Formula & System & Method & Mean atomic volume [Å^3/atom] & measured \\
\hline
alpha-quartz silica & -1.5% isotropic strain within the (0001) plane & non-SCC DFTB (tight binding) & 11.9 & unstrained SiO2 (P3221): volume 12.57 Å³/atom (diffraction) \\